First-principles data

r²SCAN gives CH3N3O2Se in P-1, #2 (remark: doubtful) a mean electron mass of 3.51 electron masses.

PBEsol predicts that Ge2HfMo2Ta in P4mm, #99 has an energy of formation of -0.34 eV per atom.

HSE06 predicts that LaYbH2O4 in Pm (-2.4% biaxial strain in the (100) plane) (remark: 4f levels left out) has a computed band gap of 5.53 eV.

r²SCAN predicts that hexagonal beryllium nitride ((0001)-plane biaxial strain: +3%, cell clamped out of plane) has a mean electron mass of 0.35 electron masses.

PBEsol gives CaAg2Ga3 in P6/mmm an energy of formation of -0.31 eV per atom.

r²SCAN predicts that O3-NaO2Sc has a volume of 11.7 Å³ per atom. Experiment gives it a volume of 11.77 Å³/atom (diffraction).

PET-OMat-S (machine-learned potential) gives AlAuMnNi in Pmmm, #47 (remark: not the ground state) a shear modulus (Hill average) of 49.18 GPa, a Young's modulus (Hill average) of 129.1 GPa, a Poisson's ratio (Hill average) of 0.312, a longitudinal speed of sound in a polycrystal of 4.234 km/s, a transverse speed of sound in a polycrystal of 2.213 km/s and an elastic Debye temperature of 306.1 K.

BEEF-vdW gives BiGaGeSe in P3m1, #156 a mean electron mass of 0.20 electron masses.

PBEsol gives PdScSn in P-62m, #189 (uniaxially strained by +2% along [0001]) a density of states within about 0.2 eV of the Fermi level of 0.344 states/eV per atom, an energy relative to the unstrained cell of 1.475 meV/atom and a uniaxial stress, positive in tension of 1.248 GPa.

PBEsol predicts that Ag3Au3CuIn3 in P3m1, #156 (lattice fixed to that of CuNi3Au3In3) has a density of states within about 0.2 eV of the Fermi level of 0.317 states/eV per atom.

HSE06 predicts that AgBaO4P in P-42c, #112 has a computed band gap of 3.98 eV.

SCAN predicts that BiO4Sc in Cmmm, #65 has an energy of formation of -2.13 eV per atom.

HSE06+D3 gives C18H10Cl2N2 in P2_1/c, #14 a lattice constant a of 14.83 Å, a lattice constant b of 5.830 Å, a density of 1.604 g/cm³, a mean distance to the nearest neighbour of 1.207 Å and a β of the conventional cell of 101.4 °. In experiments on it, a = 14.73, b = 5.803, c = 7.654 Å (single crystal, 113 K, single-crystal X-ray diffraction, on the paper's own axes).

r²SCAN gives Co3NiTi4 in Amm2, #38 a volume of 13.2 Å³ per atom.

HSE06 predicts that As4BGaRb6 in C2, #5 has a computed band gap of 1.71 eV.

MN15-L predicts that SSe2 in P2_1, #4 (biaxially strained by -1.2% in the (001) plane) has a mean electron mass of 1.57 electron masses.

PET-OMat-S (machine-learned potential) gives Cu6Ta7 in R-3m, #166 a lowest optical phonon at the zone centre (negative if imaginary) of 67.33 cm⁻¹.

optB88-vdW gives Au4CdHgBr8 in Amm2 (remark: doubtful: it relaxed to a cell whose proportions differ from the given one's by over 8%) a mean electron mass of 0.33 electron masses.

HSEsol gives chalcopyrite zinc silicon arsenide in I-42d, #122 (biaxially strained by -1.2% in the (110) plane) a computed smallest direct gap of 1.598 eV. As measured, unstrained ZnSiAs2 (I-42d) has a smallest direct gap of 2.12 eV (300 K, reflectance spectra).

TASK predicts that beta-iron disilicide (biaxially strained by -1.5% in the (100) plane) has a hole mass (harmonic mean over directions) of 0.906 m_e. When unstrained FeSi2 (Cmce) is measured, the hole mass is 0.9 m_e (multi-band fit to Udono's measured conductivity).

r²SCAN predicts that GaAl4B3Sb8 in Cm has a volume of 25.1 Å³ per atom.

PBEsol predicts that CrRu2MgZn in Pmmn has a density of states within about 0.4 eV of the Fermi level of 0.787 states/eV per atom.

PBE+U gives Eu3GaSbSn2 in Cmce, #64 an energy of formation of -0.54 eV per atom.

r²SCAN gives HfTiAsSb in P3m1 (P3m1 order with 38% unlike pairs) a computed band gap of 0.00 eV.

PBEsol gives AuCu2FrS2 in C2/m, #12 a shear modulus (Hill average) of 8.58 GPa, a Young's modulus (Hill average) of 22.08 GPa, a Poisson's ratio (Hill average) of 0.287, a longitudinal speed of sound in a polycrystal of 2.178 km/s and a transverse speed of sound in a polycrystal of 1.190 km/s.

revTPSS gives Sr2CoWO6 in Fm-3m (+1.6% biaxial strain in the (001) plane) a density of states within about 0.2 eV of the Fermi level of 0.294 states/eV per atom, a spin polarisation near the Fermi level of -99.89 % and a largest spin moment on one atom of 2.622 μB. In the lab, unstrained Sr2CoWO6 (P21/c) shows an ordered moment of 2.35 μB (powder, for Co, 4 K, neutron diffraction).

PET-MAD-S 1.6 (machine-learned potential) gives AgBaSb in P-6m2, #187 a volume of 31.9 Å³ per atom. As measured, AgBaSb (P63/mmc) has a volume of 30.99 Å³/atom (diffraction).

PBEsol gives Bi2O6Te in Cmce, #64 (pressure: 3 GPa) a mean electron mass of 0.46 electron masses.

r²SCAN gives H2LuO2S2Y in Pm, #6 (biaxially strained by +2.4% in the (001) plane) a lattice constant a of 5.536 Å, a lattice constant b of 3.971 Å, a lattice constant c of 6.212 Å, a density of 4.850 g/cm³, a mean distance to the nearest neighbour of 1.747 Å and a shortest distance from O to its first shell of neighbours of 0.973 Å.

SG4 gives In4AlSb5 in Cm an energy of formation of -0.02 eV per atom.

PBEsol gives Ag3C6CsK2 in C2/m, #12 (lattice fixed to that of RbK2Ag3C6) a mean electron mass of 0.48 electron masses.

PET-OMat-S (machine-learned potential) gives AuNiSn8 in C222, #21 (remark: without LO-TO splitting) a top optical phonon of 166 cm⁻¹.